{"formula": "LiHoPtSn", "sg": "F-43m", "xc": "PBE", "volume [Å3/atom]": 18.9}
{"formula": "Rb2O", "sg": "No. 62", "xc": "r2SCAN", "volume [Å3/atom]": 23.8, "experiment": "Rb2O (Fm-3m): volume 25.52 Å³/atom (diffraction)"}
{"formula": "K3AgO2", "sg": "R-3c", "xc": "r²SCAN+rVV10", "volume [Å3/atom]": 21.2, "experiment": "K3AgO2 (P212121): volume 21.24 Å³/atom (diffraction)"}
{"formula": "WFeB", "sg": "No. 62", "xc": "r2SCAN", "volume [Å3/atom]": 10.5}
{"formula": "CaHg2I2", "sg": "No. 164", "xc": "r²SCAN+rVV10", "volume [Å3/atom]": 38.1}
{"formula": "K2CoO2", "sg": "No. 62", "xc": "r²SCAN+rVV10", "volume [Å3/atom]": 18.5}
{"formula": "Co3CrI8", "sg": "No. 15", "xc": "r²SCAN+U+rVV10", "volume [Å3/atom]": 31.8}
{"formula": "LaHf4Zn8", "sg": "No. 191", "xc": "PBEsol", "volume [Å3/atom]": 17.4}
{"formula": "TlGa4As2P3", "sg": "No. 5", "xc": "r²SCAN+rVV10", "volume [Å3/atom]": 22.2}
{"formula": "V5F18", "sg": "No. 162", "xc": "r²SCAN+U", "volume [Å3/atom]": 16.1}
{"formula": "GeTe", "sg": "R-3m", "xc": "HSEsol", "volume [Å3/atom]": 28.7, "experiment": "GeTe (Fm-3m): volume 26.81 Å³/atom (diffraction)"}
{"formula": "RbCuO2", "sg": "No. 63", "case": "NM calculation", "xc": "r2SCAN", "volume [Å3/atom]": 19.4, "experiment": "RbCuO2 (Cmcm): volume 19.50 Å³/atom (diffraction)"}
{"formula": "PbGa2Br8", "sg": "No. 12", "xc": "rev-vdW-DF2", "volume [Å3/atom]": 34.7}
{"formula": "TaTe2Cl6", "sg": "No. 12", "xc": "r²SCAN+rVV10", "volume [Å3/atom]": 30.2, "experiment": "TaTe2Cl6 (P-1): volume 28.74 Å³/atom (diffraction)"}
{"formula": "NaCaAlF6", "sg": "P321", "xc": "PBE0", "volume [Å3/atom]": 13.1, "experiment": "volume 12.95 Å³/atom (diffraction)"}
{"formula": "ThRuTe", "sg": "F-43m", "xc": "r2SCAN", "volume [Å3/atom]": 24.8}